DFT results

MACE-MPA-0 (machine-learned potential) gives BaSrAl4O8 (P-31m) a bulk elastic modulus of 94 GPa.
SevenNet-l3i5+D3(BJ) (machine-learned potential) gives BiScO2I2 (P4mm) a bulk elastic modulus of 36 GPa.
MACE-MPA-0 (machine-learned potential) gives Sr3GeO (Imma) a bulk elastic modulus of 48 GPa.
DFT-PBEsol predicts that Al5Ni4Nb (P4/mmm) has a bulk elastic modulus of 169 GPa.
DFT-PBEsol predicts that TiAgZnGa (P4mm) has a bulk elastic modulus of 119 GPa.
DFT-HSE06 gives CoRu7 (Fm-3m) a bulk elastic modulus of 346 GPa.
PET-OMat-S (machine-learned potential) gives InWV2 (P4/mmm) a bulk elastic modulus of 155 GPa.
DFT-PBEsol gives scheelite-type yttrium vanadate (I4_1/a) a bulk elastic modulus of 154 GPa. Experimentally, it has a bulk modulus of 138 GPa (powder, high-pressure XRD).